Calculated properties

When monoclinic Bi$_2$Lu$_3$La$_3$O$_6$ [Cm, No. 8] is calculated with r2SCAN, the atomic volume is 19.9 Å³ per atom. When rhombohedral V$_3$C$_2$ [R$\bar{3}$c, No. 167] is calculated with PBEsol, the atomic volume is 10.0 Å³ per atom. When orthorhombic InAg$_2$ [Cmcm, No. 63] is calculated with HISS, the atomic volume is 19.1 Å³ per atom. We ran PBEsol on tetragonal germanium disulfide (GeS$_2$) [I$\bar{4}$2d, No. 122] (+1.2% equibiaxial strain in (110)) and found that its atomic volume is 23.8 Å³ per atom. Experimentally, unstrained GeS2 (I-42d) has a volume of 22.88 Å³/atom (diffraction). When HfPtNiZn [F-43m] (+1% biaxial strain in the (111) plane) is calculated with PET-OMat-S (machine-learned potential), the atomic volume is 15.5 Å³ per atom. We ran r2SCAN on rhombohedral Hf$_3$Ge$_3$N$_8$ [R$\bar{3}$m, No. 166] and found that its atomic volume is 11.7 Å³ per atom. We ran LDA on tetragonal TiCdK$_2$O$_4$ [I$\bar{4}$, No. 82] and found that its atomic volume is 16.4 Å³ per atom. We ran Stillinger-Weber (force field) on Hg3S2Te [P3m1] and found that its atomic volume is 27.6 Å³ per atom. When trigonal Hf$_2$NaN$_3$ [P$\bar{3}$m1, No. 164] is calculated with r2SCAN, the atomic volume is 12.5 Å³ per atom. When rhombohedral WSSe [R3m, No. 160] (+1.5% equibiaxial strain in (0001)) is calculated with r2SCAN+rVV10, the atomic volume is 19.7 Å³ per atom. We ran MACE-MPA-0 (machine-learned potential) on monoclinic Rh$_4$Y$_3$La [Cm, No. 8] and found that its atomic volume is 22.2 Å³ per atom. We ran r2SCAN on tetragonal aluminum arsenide (AlAs) [P4$_2$/mnm, No. 136] and found that its atomic volume is 23.9 Å³ per atom. When AlAs (F-43m) is measured, the volume is 22.67 Å³/atom (diffraction). We ran r2SCAN on Ba2ZrSnO6 [Fm-3m] and found that its atomic volume is 14.5 Å³ per atom. We ran MACE-MPA-0 (machine-learned potential) on Na2ScO6Cl [R-3] and found that its atomic volume is 11.1 Å³ per atom. When 4H-tin disulfide (external pressure of 1.5 GPa) is calculated with LDA, the atomic volume is 20.8 Å³ per atom. When cubic AlAuZr [F$\bar{4}$3m, No. 216] is calculated with LDA, the atomic volume is 19.9 Å³ per atom. We ran PBEsol+D3(BJ) on CsCl-type barium telluride (external pressure of 6 GPa) and found that its atomic volume is 31.1 Å³ per atom. In experiments on BaTe (Fm-3m) at ambient pressure, the volume is 42.62 Å³/atom (diffraction). We ran r2SCAN on monoclinic CdRuBa$_2$O$_6$ [C2/m, No. 12] and found that its atomic volume is 14.3 Å³ per atom. When orthorhombic germanium dioxide (GeO$_2$) [Ima2, No. 46] is calculated with PET-OMat-S (machine-learned potential), the atomic volume is 20.0 Å³ per atom. Measurements on GeO2 (P42/mnm) find a volume of 9.23 Å³/atom (diffraction). We ran optB88-vdW on orthorhombic Ta$_2$Hf$_2$CN [Cmmm, No. 65] and found that its atomic volume is 14.7 Å³ per atom. We ran HSE06 on rhombohedral Si$_5$C$_2$Ge$_2$Sn [R3m, No. 160] and found that its atomic volume is 17.5 Å³ per atom. When trigonal Pd$_2$HfO$_6$ [P$\bar{3}$1m, No. 162] is calculated with vdW-DF-cx, the atomic volume is 11.2 Å³ per atom. When zinc-blende gallium phosphide is calculated with PBEsol+D3(BJ), the atomic volume is 20.1 Å³ per atom. Measurements on it find a volume of 20.24 Å³/atom (diffraction). When NiAs-type VP [P63/mmc] (started as NiAs type) is calculated with PET-MAD-S 1.6 (machine-learned potential), the atomic volume is 13.3 Å³ per atom. As measured, it has a volume of 13.62 Å³/atom (diffraction). When orthorhombic PdNi$_3$ [Fmmm, No. 69] is calculated with r2SCAN+rVV10, the atomic volume is 11.6 Å³ per atom. We ran PET-OMAD-S (machine-learned potential) on monoclinic Mo$_2$SrBaO$_8$ [Pm, No. 6] (+1.6% equibiaxial strain in (100)) and found that its atomic volume is 16.4 Å³ per atom. When rhombohedral PdInAu [R$\bar{3}$m, No. 166] is calculated with PBEsol, the atomic volume is 18.7 Å³ per atom. When Pd9AlIn2 [Immm] (+0.8% biaxial strain in the (001) plane) is calculated with PET-MAD-S 1.6 (machine-learned potential), the atomic volume is 15.6 Å³ per atom. We ran r2SCAN on Ac4N2TeSeI2 [Cm] and found that its atomic volume is 33.7 Å³ per atom. When orthorhombic RhNiMg$_4$ [Cmmm, No. 65] is calculated with PET-OMat-S (machine-learned potential), the atomic volume is 17.0 Å³ per atom. We ran PBEsol on orthorhombic ZnCoZr [Imma, No. 74] and found that its atomic volume is 14.5 Å³ per atom. When orthorhombic antimony(III) oxyfluoride (SbOF) [Pna2$_1$, No. 33] is calculated with rVV10, the atomic volume is 17.0 Å³ per atom. Experiment gives SbOF (Pnma) a volume of 16.62 Å³/atom (diffraction).